Computed values

## cotunnite-type PbBr₂
vdW-DF3-opt2 results
formation energy: -0.9 eV per atom
measured: formation enthalpy = -278.7 kJ/mol (standard enthalpy quoted from a thermochemical table)

## YAg in Pm-3m
PET-OMat (a learned potential that was trained on PBE), at its own relaxed structure and not DFT's results
formation energy: -0.4 eV per atom
measured: formation enthalpy = -53.6 kJ/mol

## B2 IrAl in Pm-3m
vdW-DF-cx results
volume: 13 Å³ per atom

## ZrBa₂S₄ in #139, after r2SCAN+rVV10 structural relaxation
HISS results
theoretical least direct gap: 1.95 eV

## rocksalt TaC in #225
PET-OMATPES (a learned potential that was trained on r2SCAN), at its own relaxed structure and not DFT's results
formation energy: -0.7 eV per atom
measured: formation enthalpy = -144.7 kJ/mol, or -0.7499 eV/atom (298 K)

## GaZr₂ in #140
PBE results
formation energy: -0.5 eV per atom
measured: formation enthalpy = -160.2 kJ/mol (powder, high-temperature direct synthesis calorimetry)

## wurtzite ZnS in #186
r2SCAN+D3 results
formation energy: -1.0 eV per atom
measured: ZnS (F-43m): formation enthalpy = -205.98 kJ/mol, or -1.0674 eV/atom (298 K, more stable of two crystalline forms)

## Pb₄B₂O₁₀S in #14
PBEsol results
lattice constant a: 6.925 Å
lattice constant b: 15.941 Å
lattice constant c: 9.542 Å
cell angle β: 109.54 degrees